Computed values

Task: estimate the HSE06 result for MgYAuGa (F-43m) (under uniaxial strain of -1% in the [110] direction).
Answer: atomic volume 20.4 Å³ per atom

Q: What does EAM (force field) give for L12 Pt3Ag (under uniaxial strain of -0.8% in the [001] direction)?
A: The atomic volume is 15.0 Å³ per atom.
In experiments on unstrained Pt3Ag (Pm-3m), the volume is 14.83 Å³/atom (diffraction).

Q: What does MACE-MPA-0 (machine-learned potential) give for SrAgSi3 (I4mm)?
A: The atomic volume is 19.9 Å³ per atom.

Q: What does r2SCAN give for CaMgZn2Al (I-4m2) (under biaxial strain of -1.5% in the (001) plane)?
A: The atomic volume is 20.3 Å³ per atom.

Q: What does PBEsol give for Si2GeSn (P3m1) (under biaxial strain of -3% in the (10-10) plane)?
A: The atomic volume is 22.9 Å³ per atom.

Task: estimate the HSE06+D3(BJ) result for 1T-ZrTe2 (P-3m1) (+1.5% uniaxial strain along [1-100]).
Answer: atomic volume 28.0 Å³ per atom

Q: What does HSE06 give for Ga6Si5 (R-3c)?
A: The atomic volume is 19.0 Å³ per atom.

Q: What does OFR2 give for CsRb3Tl2Ag2Te4 (Pm)?
A: The atomic volume is 37.4 Å³ per atom.